First-principles data

| Formula | Space group | System | Functional | Atomic volume [Å3/atom] | measured |
|---|---|---|---|---|---|
| ZrTiO4 | P-4m2 | - | MACE-MPA-0 (machine-learned potential) | 11.1 | - |
| B4N3As | P-6m2 | - | LDA | 11.0 | - |
| VCuO4 | Imma | +2% uniaxial strain along [001] | r2SCAN | 11.0 | - |
| L10 NiFe | P4/mmm | started as P4/mmm | EAM (force field) | 11.3 | volume 11.49 Å³/atom (diffraction) |